Calculated properties

[PET-OMat-S (machine-learned potential)] Ag5Pt in No. 189: volume = 17 A^3/atom
[PBEsol] AsBeLi in No. 129, (100) plane strained biaxially by -3%: volume = 13 A^3/atom; vs experimental value: unstrained AsBeLi (P4/nmm): volume 14.57 Å³/atom (diffraction)